DFT results

Q: What does DFT (PBEsol) give for triclinic ordered Ba1.5Sr0.5N2Cl (space group P1, #1)?
A: The longitudinal speed of sound in a polycrystal is 3.920 km/s, the transverse speed of sound in a polycrystal is 2.142 km/s and the elastic Debye temperature is 254.8 K.

Q: What does BLYP give for orthorhombic Sc2O2S (scandium oxysulfide) (space group Immm, #71)?
A: The hole mass (harmonic mean over directions) is 1.667 m_e.

Q: What does r2SCAN+D3(BJ) give for SrBi2ZrO6 (space group R3) (at 4 GPa)?
A: The volume is 14.9 Å³ per atom.

Task: estimate the MACE-MPA-0 (machine-learned potential) result for rhombohedral NaScPb2O6 (space group R3, #146) ((10-10) biaxial strain, ε = +1%).
Answer: volume 14.1 Å³ per atom

Q: What does DFT (LDA) give for trigonal RbNaCdF6 (space group P312, #149) (under +4.5% shear between [11-20] and [0001])?
A: The density of states within about 0.2 eV of the Fermi level is 1.184 states/eV per atom, the energy relative to the unstrained cell is 1.676 meV/atom and the shear stress is 0.674 GPa.

Task: estimate the DFT (PBEsol) result for cubic CaAg5 (space group F-43m, #216).
Answer: computed band gap 0.00 eV

Task: estimate the DFT (PBEsol) result for tetragonal ZrCo2As2 (space group I4/mmm, #139).
Answer: lowest optical phonon at the zone centre (negative if imaginary) 122.1 cm⁻¹

Task: estimate the PET-OMAD-S (machine-learned potential) result for tetragonal Na2HgSiS4 (space group I-42m, #121) ([110] axis strained uniaxially by -4.5%).
Answer: energy relative to the unstrained cell 9.463 meV/atom and uniaxial stress, positive in tension -2.810 GPa

Q: What does DFT (PBEsol) give for TiCoSi (space group P63mc)?
A: The resistivity at 300 K is 83.9 μΩ cm.

Task: estimate the PBE0 result for rhombohedral YSbO3 (space group R3m, #160).
Answer: computed smallest direct gap 5.625 eV

Q: What does hybrid DFT (HSE06) give for tetragonal SnPbTe2 (space group P4/mmm, #123)?
A: The computed band gap is 0.33 eV.

Task: estimate the HSE06+D3(BJ) result for 1T-niobium diselenide (space group P-3m1, #164) (under +3.6% shear between [11-20] and [0001]).
Answer: computed band gap 0.00 eV
In the lab, unstrained NbSe2 (P63/mmc) shows a band gap of 0 eV (a metal, no gap).

Task: estimate the DFT (r2SCAN) result for cubic In4BiSb3 (space group P-43m, #215).
Answer: bulk modulus 42 GPa

Q: What does PET-MAD-S 1.6 (machine-learned potential) give for monoclinic CGe2Pb2Si3 (space group C2, #5)?
A: The shear modulus (Hill average) is 41.09 GPa, the Young's modulus (Hill average) is 104.3 GPa, the highest zone-centre vibration of the computed cell is 766.1 cm⁻¹, the energy of mixing from CGe2Si5 and CGe2Pb5 in the I-42m structure is 90.86 meV/atom, the Poisson's ratio (Hill average) is 0.269 and the longitudinal speed of sound in a polycrystal is 4.579 km/s.

Task: estimate the DFT (PBEsol) result for tetragonal Pd4Ni (space group I4/mmm, #139) ([110] axis strained uniaxially by -2%).
Answer: lattice constant a 2.699 Å, lattice constant c 18.88 Å, density 11.70 g/cm³, mean distance to the nearest neighbour 2.609 Å, shortest distance from Ni to its first shell of neighbours 2.548 Å and longest distance from Ni to its first shell of neighbours 2.699 Å

Task: estimate the AM05 result for Ni4SnSiO8 (space group F-43m) (remark: doubtful: it includes the strain energy of another functional's geometry).
Answer: formation energy -1.24 eV per atom

Task: estimate the RS-DDH result for trigonal CaBiAsO6 (space group P312, #149) ((11-20) biaxial strain, ε = -1%).
Answer: computed band gap 4.04 eV

Q: What does MACE-MPA-0+D3(BJ) (machine-learned potential) give for triclinic MgCdZnTe3 (space group P1, #1)?
A: The shear modulus (Hill average) is 14.00 GPa, the Young's modulus (Hill average) is 38.00 GPa, the Poisson's ratio (Hill average) is 0.358, the longitudinal speed of sound in a polycrystal is 3.542 km/s, the transverse speed of sound in a polycrystal is 1.668 km/s and the elastic Debye temperature is 175.7 K.

Q: What does DFT (PBEsol) give for monoclinic Ga3AlN3Sb (space group Cm, #8) ((001) biaxial strain, ε = +1.2%)?
A: The density of states within about 0.2 eV of the Fermi level is 0.044 states/eV per atom, the energy relative to the unstrained cell is 1.940 meV/atom and the mean in-plane stress, positive in tension is 1.787 GPa.

Q: What does hybrid DFT (HSE06) give for tetragonal Li2Ag2TiS4 (space group I-42m, #121)?
A: The computed band gap is 2.46 eV.

Q: What does B3LYP give for 3R-MoS2 (space group R3m) (-1.5% uniaxial strain along [11-20])?
A: The computed band gap is 1.93 eV.

Q: What does hybrid DFT (HSE06) give for WC-type zirconium monosulfide?
A: The volume is 17.6 Å³ per atom.
When ZrS (P4/nmm) is measured, the volume is 19.88 Å³/atom (diffraction).

Q: What does DFT (PBEsol) give for orthorhombic WCoIr (space group Imm2, #44) (remark: without LO-TO splitting)?
A: The highest zone-center phonon frequency is 222 cm⁻¹.

Task: estimate the DFT (r2SCAN) result for β-MoO3 (space group P21/c).
Answer: formation energy -2.07 eV per atom
In experiments on MoO3 (orthorhombic, Pnma), the formation enthalpy is -745.17 kJ/mol, or -1.9308 eV/atom (298.15 K, combustion calorimetry).

Task: estimate the BEEF-vdW result for monoclinic TaSnPtS6 (space group Cm, #8).
Answer: volume 23.4 Å³ per atom

Task: estimate the MACE-MPA-0+D3(BJ) (machine-learned potential) result for monoclinic InAlTe3 (space group P21/m, #11) (under +3.6% shear between [010] and [001]).
Answer: lowest optical phonon at the zone centre (negative if imaginary) 27.35 cm⁻¹

Q: What does WC give for tetragonal Mn2FeGa (space group P4/mmm, #123) (remark: doubtful: it includes the strain energy of another functional's geometry)?
A: The formation energy is -0.03 eV per atom.

Task: estimate the BEEF-vdW result for Cd3In3Bi3SeS2 (space group Cm).
Answer: volume 34.8 Å³ per atom

Task: estimate the MACE-MPA-0 (machine-learned potential) result for LiScPb2O6 (space group R3) (+1.6% uniaxial strain along [11-20], other dimensions held).
Answer: energy relative to the unstrained cell 1.703 meV/atom and uniaxial stress, positive in tension 2.579 GPa

Task: estimate the r2SCAN0 result for orthorhombic HgS (mercuric sulfide) (space group Pmmn, #59) (in the HgSe lattice).
Answer: computed smallest direct gap 1.484 eV
Experimentally, unstrained HgS (P3221) has a band gap of 2.0 eV.

Q: What does DFT (r2SCAN) give for cubic Sn6SiO8 (space group F-43m, #216)?
A: The mean electron effective mass is 0.47 electron masses.

Q: What does hybrid DFT (HSE06) give for rhombohedral CaB2SnO6 (space group R-3c, #167)?
A: The computed band gap is 5.87 eV.